As measured, TiPt3 (Pm-3m) has a volume of 14.80 Å³/atom (diffraction).
Q: What does MACE-MPA-0 (machine-learned potential) give for L12 TiPt3 (space group Pm-3m)?
A: The mean atomic volume is 15.3 Å3/atom.

Measurements on KNbO3 (P4mm) find a volume of 12.98 Å³/atom (diffraction).
Task: estimate the LAK result for cubic perovskite KNbO$_3$.
Answer: mean atomic volume 13.3 Å3/atom

Q: What does r²SCAN give for Si-III (remark: doubtful: it includes the strain energy of another functional's geometry)?
A: The total energy with respect to the C2/m structure is 101.2 meV atom⁻¹.

Task: estimate the GGA-PBE result for KTlCl2 (space group P-3m1).
Answer: m$_e$* 0.47 m_0

When unstrained InGaO3 (β-Ga2O3 type, C2/m) is measured, the band gap is 3.3 eV (approximate).
Q: What does GGA-PBE give for monoclinic InGaO$_3$ (space group Cm, no. 8) (-1.6% uniaxial deformation along [001])?
A: The calculated band gap E$_g$ is 1.31 eV.

Q: What does GGA-PBE give for orthorhombic Fe$_3$Ni$_5$ (space group Pmm2, no. 25) (under biaxial strain of -1% in the (001) plane)?
A: The D(E) averaged from about 0.2 eV below to about 0.2 eV above E$_F$ is 0.969 states/eV per atom, the spin polarization near the Fermi level is -63.79 %, the largest on-site spin moment is 2.647 Bohr magnetons, the strain energy is 2.614 meV atom⁻¹ and the direction-averaged in-plane stress σ$_{ip}$ (positive for tension) is -3.531 GPa.

Q: What does B3LYP give for tetragonal Sr$_2$AlNbO$_6$ (space group P4/mmm, no. 123) (under biaxial strain of -2% in the (100) plane)?
A: The calculated band gap E$_g$ is 2.09 eV.

Task: estimate the optB88-vdW result for TaNb2AsO10 (space group Pm) (at 16 GPa).
Answer: calculated band gap E$_g$ 0.54 eV

Q: What does DFT-LDA give for AuCu3-type YIn$_3$?
A: The incompressibility is 71 GPa.

Task: estimate the WC result for InGaAl2O6 (space group R3).
Answer: orientationally averaged effective hole mass (harmonic average) 1.721 m_0

In the lab, Ba (Im-3m) shows a shear modulus of 4.86 GPa, a Young's modulus of 12.7 GPa (bcc), a C11 of 12.6 GPa (single crystal), a C12 of 8 GPa (single crystal), a C44 of 9.5 GPa (single crystal) and a Poisson's ratio of 0.28 (bcc, polycrystal, derived from measured elastic moduli).
Q: What does PET-MAD-S 1.6 (machine-learned potential) give for cubic Ba (space group Im$\bar{3}$m, no. 229)?
A: The shear modulus (VRH average) is 6.53 GPa, the Young's modulus (Voigt–Reuss–Hill average) is 15.68 GPa, the elastic stiffness coefficient c$_{11}$ is 14.10 GPa, the elastic stiffness coefficient c$_{12}$ is 6.02 GPa, the elastic stiffness coefficient c$_{44}$ is 9.02 GPa and the Poisson's ratio (Voigt–Reuss–Hill average) is 0.200.

Task: estimate the GGA-PBE result for orthorhombic Ba$_2$ScTaO$_6$ (space group Pmm2, no. 25) (uniaxial ε_[100] = +3%, ε$_⊥$ = 0) (remark: doubtful).
Answer: m$_e$* 0.59 m_0

Task: estimate the r²SCAN result for hexagonal Zr$_3$Si$_3$N$_8$ (space group P$\bar{6}$, no. 174).
Answer: m$_e$* 0.48 m_0

Task: estimate the PET-OMat-S (machine-learned potential) result for Ti2NbRu4Al (space group R-3m).
Answer: incompressibility 211 GPa

Q: What does GGA-PBEsol give for a sheet of Hf$_4$Se$_4$TeS$_3$?
A: The mean nearest-neighbour distance is 2.593 angstrom, the thickness d from the bottommost to the topmost atom is 3.491 angstrom, the lattice constant a is 7.368 angstrom and the average distance from the Hf site to its 6 nearest neighbors is 2.633 angstrom.

Task: estimate the PBEsol+D3(BJ) result for InGa3Sb4 (space group P3m1) (+1.5% biaxial strain in the (0001) plane).
Answer: strain energy 4.261 meV atom⁻¹ and direction-averaged in-plane stress σ$_{ip}$ (positive for tension) 1.708 GPa

Task: estimate the GW (G0W0@PBE) result for trigonal ScAlP$_2$ (space group P3m1, no. 156) (P = 2 GPa).
Answer: calculated minimum vertical band gap 2.692 eV

Q: What does RPBE give for tetragonal TiTaO$_4$ (space group P$\bar{4}$m2, no. 115) (P = 12 GPa)?
A: The mean atomic volume is 10.1 Å3/atom.

Experiment gives Ni3Pt (Pm-3m) a saturation moment per atom of 0.415 μB (Cu3Au type, 0 K, ordered state).
Q: What does r²SCAN give for Cu3Au-type Ni$_3$Pt?
A: The net magnetization is 0.70 μB per atom.

Q: What does rev-vdW-DF2 give for Pb2SSe (space group Amm2) (remark: without LO-TO splitting)?
A: The highest Γ-point phonon frequency is 199 cm^-1.

Q: What does GGA-PBEsol give for orthorhombic TlBiCl$_4$ (space group Cmmm, no. 65)?
A: The m$_e$* is 0.49 m_0.

Q: What does GGA-PBE give for rhombohedral LaFeSe$_3$ (space group R3m, no. 160)?
A: The volumetric mass density is 5.974 g/cm3, the mean nearest-neighbour distance is 2.523 angstrom, the lattice constant a is 6.772 angstrom, the c is 9.063 angstrom and the average distance from the Se site to its 2 nearest neighbors is 2.484 angstrom.

Q: What does rVV10 give for monoclinic VHfS$_4$ (space group C2/m, no. 12)?
A: The mean atomic volume is 20.4 Å3/atom.

Experiment gives BaTiO3 (Pm-3m) a volume of 13.61 Å³/atom (diffraction).
Q: What does GGA-PBEsol give for cubic BaTiO$_3$?
A: The mean atomic volume is 12.6 Å3/atom.